First-principles data

beta-Co2O7P2 was studied in DFT-r2SCAN, where its highest spin moment of any atom equals 2.682 μ_B.
Within DFT (LDA), MnInGaTe4 (I-4) (remark: not the ground state) is found to have a highest spin moment of any atom of 3.959 μ_B.
orthorhombic O4VW (Imm2, orthorhombic) was studied in DFT-HSE06, where its highest spin moment of any atom equals 2.157 μ_B.
Within DFT-r2SCAN, Ba2GdTaO6 (Fm-3m) (on the lattice of Ba2ScTaO6) is found to have a highest spin moment of any atom of 6.853 μ_B.
LiSrCuF6 (P312) (+1.5% uniaxial strain along [1-100]) was studied in WC, where its highest spin moment of any atom equals 1.114 μ_B.
monoclinic CrNbO6Sr2 (C2/m, monoclinic) (+3% uniaxial strain along [010]) was studied in BEEF-vdW (remark: not the ground state), where its highest spin moment of any atom equals 2.683 μ_B.
Within mBEEF, monoclinic GaGd3O6 (Cm, monoclinic) is found to have a highest spin moment of any atom of 6.827 μ_B.
tetragonal Ba2O4V (I4/mmm, tetragonal) (+3% biaxial strain in the (100) plane) was studied in HSE03, where its highest spin moment of any atom equals 0.848 μ_B, its energy difference ΔE with respect to the unstrained lattice equals 14.25 meV atom⁻¹ and its average in-plane stress (tensile positive) equals 4.659 GPa.
Within DFT-HSE06, K2AuCoO4 (Pm) is found to have a highest spin moment of any atom of 1.786 μ_B.
tetragonal Cl4Fr2I2Mn (I4/mmm, tetragonal) (+1% biaxial strain in the (001) plane) was studied in HSEsol, where its highest spin moment of any atom equals 3.662 μ_B, its energy difference ΔE with respect to the unstrained lattice equals -36.95 meV atom⁻¹ and its average in-plane stress (tensile positive) equals 0.321 GPa.
cubic F6LiMoNa2 (Fm-3m, cubic) was studied in DFT (LDA), where its highest spin moment of any atom equals 2.501 μ_B.
hexagonal Te2V (P-6m2, hexagonal) (+2% biaxial strain in the (0001) plane) was studied in DFT-r2SCAN, where its highest spin moment of any atom equals 1.254 μ_B.
Within DFT (LDA), monoclinic HgMn3S2Te2 (Cm, monoclinic) is found to have a highest spin moment of any atom of 3.839 μ_B.
Within optPBE-vdW, trigonal AsBaO6Rh (P312, trigonal) (on the lattice of BaRhSbO6) is found to have a highest spin moment of any atom of 0.988 μ_B.
tetragonal F6MoSr (I4/m, tetragonal) (+2% uniaxial strain along [110], other dimensions held) was studied in DFT-HSE06, where its highest spin moment of any atom equals 1.749 μ_B.
Ca3FeCu2O6 (C2/m) was studied in HSE12s, where its highest spin moment of any atom equals 3.610 μ_B.
Within vdW-DF2, ilmenite-type GeMnO3 (R-3, rhombohedral) is found to have a highest spin moment of any atom of 4.392 μ_B. When GeMnO3 (R-3) is measured, the ordered moment is 4.6 μB (for Mn, 4.2 K, time-of-flight neutron powder diffraction).
MgV2Te4 (C2/m) was studied in rev-vdW-DF2, where its highest spin moment of any atom equals 1.983 μ_B.
Within HISS, LiSrCuCl5F (P1) is found to have a highest spin moment of any atom of 0.948 μ_B and an energy of mixing ΔE_mix (reference states: LiSrCuF6 and LiSrCuCl6, both in space group P312) of 0.591 meV atom⁻¹.
monoclinic Br4VZn (C2/m, monoclinic) was studied in PBEsol+SOC (remark: not the ground state), where its highest spin moment of any atom equals 2.584 μ_B and its max. abs. orbital moment on a single atom equals 0.013 μ_B.
rhombohedral F6InNi (R-3, rhombohedral) was studied in DFT-HSE06 (remark: doubtful: the run may have ended in a false, metastable or unconverged electronic or spin state), where its highest spin moment of any atom equals 0.911 μ_B.
tetragonal Fr2I5MoO (I4mm, tetragonal) was studied in r²SCANh (remark: not the ground state), where its highest spin moment of any atom equals 0.474 μ_B.
trigonal AcCuO6S (P312, trigonal) was studied in PBEsol+SOC, where its highest spin moment of any atom equals 0.827 μ_B and its max. abs. orbital moment on a single atom equals 0.072 μ_B.
Within DFT-HSE06, tetragonal Cl2MnO2Sr2 (I4/mmm, tetragonal) (-1.6% uniaxial strain along [001]) is found to have a highest spin moment of any atom of 4.303 μ_B, an energy difference ΔE with respect to the unstrained lattice of 1.046 meV atom⁻¹ and a σ (uniaxial, tension positive) of -1.140 GPa.